First-principles data

Task: estimate the LDA result for intermetallic LiRh (space group P-6m2, No. 187) (-1% biaxial strain in the (0001) plane).
Answer: calculated band gap 0.00 eV
Measurements on unstrained LiRh (P-6m2) find a band gap of 0 eV (a metal, no gap).

Task: estimate the HSE06@PBE result for the tungsten molybdenum oxide W2MoO9 (space group Cmmm, No. 65).
Answer: calculated band gap 1.83 eV

Q: What does optB88-vdW give for zinc-blende GaN (remark: without LO-TO splitting)?
A: The highest zone-center phonon frequency is 528 cm⁻¹.
Experiment gives it a highest zone-centre phonon of 552 cm⁻¹.

Task: estimate the PET-MAD-S 1.6 (machine-learned potential) result for SbGa5As6 (space group P31m).
Answer: formation energy -0.22 eV per atom

Task: estimate the optB88-vdW result for Si6C4SnGe (space group P1, No. 1) (remark: doubtful: it includes the strain energy of another functional's geometry).
Answer: formation energy 0.27 eV per atom

Task: estimate the TPSS result for the scandium gallium aluminum sulfide Sc2GaAlS6 (space group R3, No. 146) (+2% uniaxial strain along [0001]).
Answer: calculated smallest direct gap 2.029 eV

Task: estimate the MACE-MPA-0 (machine-learned potential) result for V8CN (space group P4/mmm, No. 123).
Answer: formation energy -0.31 eV per atom

Task: estimate the PBEsol result for intermetallic Ni4Ag5Sn3 (space group P3m1, No. 156) (at 4.5 GPa).
Answer: density of states within about 0.4 eV of the Fermi level 0.501 states/eV per atom

Q: What does MACE-MPA-0+D3(BJ) (machine-learned potential) give for the lanthanum yttrium scandium oxide La2YScO6 (space group P3m1, No. 156) (remark: without LO-TO splitting)?
A: The highest zone-center phonon frequency is 587 cm⁻¹.

Q: What does LDA give for the potassium platinum carbide K2PtC2 (space group P-3m1, No. 164) (remark: without LO-TO splitting)?
A: The highest zone-center phonon frequency is 1817 cm⁻¹.
When it is measured, the highest zone-centre phonon is 1840 cm⁻¹ (powder, Raman).

Task: estimate the r2SCAN result for Ti3Pt (space group Pm-3n).
Answer: formation energy -0.70 eV per atom

Task: estimate the PBE+D3(BJ) result for WMoS3Te (space group P3m1) (+1.5% biaxial strain in the (0001) plane).
Answer: strain normal to the (0001) plane -0.512 %

Task: estimate the r2SCAN result for the tin silicide SnSi2 (space group Fm-3m, No. 225).
Answer: formation energy 0.90 eV per atom

Q: What does LAK give for Cd5ZnSSe5 (space group Cm, No. 8) (+2.4% uniaxial strain along [010])?
A: The mean electron effective mass is 0.13 electron masses.

Q: What does r²SCAN+rVV10 give for rock-salt BN (remark: doubtful: it includes the strain energy of another functional's geometry)?
A: The energy relative to the P63/mmc structure is 1876 meV/atom.

Q: What does PET-OMat-S (machine-learned potential) give for intermetallic MgTiHg6 (space group P-6m2, No. 187)?
A: The bulk modulus is 52 GPa.